Crystal & Symmetry & Functional & Result & experiment \\
\hline
EuBiO$_3$ & P4/nmm & r2SCAN+rVV10 & V/N 16.0 Å^3/atom & - \\
CrSi2O5 & Imma & r2SCAN+U & formation enthalpy -2.77 eV per atom & - \\
AlGe$_2$O$_5$(OH) & Pmn2$_1$ & r2SCAN meta-GGA & formation enthalpy -2.09 eV per atom & - \\
glaserite-type Na$_3$Fe(PO$_4$)$_2$ & - & r2SCAN+U & largest atomic magnetic moment 4.06 μ_B; saturation magnetic polarisation J$_s$ 0.00 T; E(lowest non-FM order) − E(FM) -6 meV per magnetic atom & saturation moment per atom = 0.375 μB (powder, in a saturating field, 1.4 K, pulsed-field magnetisation to 50 T) \\
ordered Cs$_{0.75}$Li$_{0.25}$Au & Pmmn & HSE06 hybrid DFT & calculated smallest direct gap 1.15 eV & - \\
wolframite-type MnMoO$_4$ & - & r2SCAN meta-GGA & formation enthalpy -2.16 eV per atom & MnMoO4 (monoclinic, C2/m): formation enthalpy = -1191.6 kJ/mol (298 K) \\
SrCa$_2$H$_4$Te & P3m1 & r2SCAN meta-GGA & formation enthalpy -0.81 eV per atom & - \\
Li$_2$CaHfO$_4$ & P2/c & r2SCAN meta-GGA & formation enthalpy -3.04 eV per atom & - \\